* Mg2SnSiAs4 (I-4): r²SCAN+rVV10 formation energy -0.40 eV per atom
* Ti6SnBi (#200): PBEsol formation energy -0.26 eV per atom
* LaAs2 (#14): r2SCAN formation energy -1.24 eV per atom
* Ba3In4Bi4 (#71): r²SCAN+rVV10 formation energy -0.65 eV per atom
* ilmenite-type MnGeO3 (R-3): HSE06 formation energy -1.84 eV per atom
* double perovskite Sr2ZnTeO6 (#87): r2SCAN formation energy -2.25 eV per atom
* α-TeO2 (#92): r²SCAN+rVV10 formation energy -1.12 eV per atom [measured: formation enthalpy = -77.1 kcal/mol, or -1.11 eV/atom (298 K)]
* MgVO2 (#166): r²SCAN+U formation energy -2.59 eV per atom
* RbGe (#218): r2SCAN formation energy -0.28 eV per atom
* Pt5AgSi (#123): r2SCAN formation energy -0.32 eV per atom
* Rh3B (Pnma): r2SCAN formation energy -0.20 eV per atom
* InAsSe (#62): r²SCAN+rVV10 formation energy -0.41 eV per atom
* Sr3MoN4 (#61): HSE06 formation energy -0.93 eV per atom
* Lu3HgN (#221): r2SCAN formation energy -1.10 eV per atom
* Ag3AsS3 (R3c): r2SCAN formation energy -0.17 eV per atom [measured: formation enthalpy = -111.3 kJ/mol, or -0.1648 eV/atom (powder, 298 K, high-temperature reaction calorimetry)]
* InAlBi2 (I-42d): r²SCAN+rVV10 formation energy -0.01 eV per atom
* AgGaMo2O8 (C2/c): r2SCAN formation energy -1.85 eV per atom
* InTeS (#7): r²SCAN+rVV10 formation energy -0.49 eV per atom
* LaBi3Ni4O12 (#1): r²SCANh formation energy -1.50 eV per atom
* Sn(SCN)F (Pnma): r²SCAN+rVV10 formation energy -0.65 eV per atom
* wurtzite ZnTe (P63mc): r²SCAN+rVV10 formation energy -0.53 eV per atom [measured: ZnTe (F-43m): formation enthalpy = -119.2 kJ/mol (experimental value from handbooks)]
* CoTa3S6 (#182): r2SCAN formation energy -1.16 eV per atom
* Al5As2PSe3 (Pmm2): r2SCAN formation energy -0.81 eV per atom
* K3Sb (P63/mmc): r²SCAN+rVV10 formation energy -0.55 eV per atom [measured: formation enthalpy = -180 kJ/mol (298 K, thermochemical tables)]
* CeNiBi (#216): r2SCAN formation energy -0.72 eV per atom
* Heusler Pd2HfAl (#225): r2SCAN formation energy -0.83 eV per atom
* CuN3 (#141): r²SCAN+rVV10 formation energy 0.56 eV per atom [measured: formation enthalpy = 281 kJ/mol]
* MgV2O4 (#88): r²SCAN+U formation energy -2.70 eV per atom
* YHfN2 (#166): r2SCAN formation energy -1.98 eV per atom
* HfPd7As2 (#139): r²SCAN+rVV10 formation energy -0.58 eV per atom
* BaSr2AlO4F (#140): r2SCAN formation energy -3.36 eV per atom
* MnNi4 (#65): r2SCAN formation energy -0.16 eV per atom